We ran DFT (r2SCAN) on F6 Ga1 Li1 Tl2 [No. 164] and found that its average volume per atom is 15.1 A^3/atom.
We ran hybrid DFT (HSE06) on the Ti_Zr defect (site 1 of 3) in Si7 Zr10 [No. 162] (1/30 substitution) and found that its D(E) averaged from about 0.4 eV below to about 0.4 eV above E_F is 0.447 states/eV per atom.
When Ti1 Y8 [No. 139] is calculated with r2SCAN+D3(BJ)-ATM+SOC (remark: doubtful: it includes the strain energy of another functional's geometry), the formation energy from the elements is 0.14 eV atom⁻¹.
When the Cd_Ga defect in Ga2 In1 N4 Sc1 [No. 12] (1/8 substitution) is calculated with hybrid DFT (HSE06) (remark: doubtful: it includes the strain energy of another functional's geometry), the energy of substitution is 3.41 eV.
We ran hybrid DFT (HSE06) on Fe6 Ge2 P1 [No. 189] and found that its computed band gap is 0.00 eV.
When Ba1 In5 Ir2 (100) [No. 71] (film thickness 10.9 Å) is calculated with BEEF-vdW (remark: doubtful: it includes the strain energy of another functional's geometry), the specific surface energy is 0.77 J/m^2.
In the lab, CuGaO2 (R-3m) shows a band gap of 2.55 eV (powder, optical absorption). We ran SOGGA on 3R-copper gallium oxide and found that its computed widest band gap in the vicinity of the Fermi level is 0.930 eV and its computed energy of the lowest unoccupied state relative to the highest occupied state is 0.930 eV.
We ran HSE12 on a (100) slab of F6 Mn1 Na1 Rb2 (~12 Å thick) and found that its VBM depth below vacuum is 7.76 eV.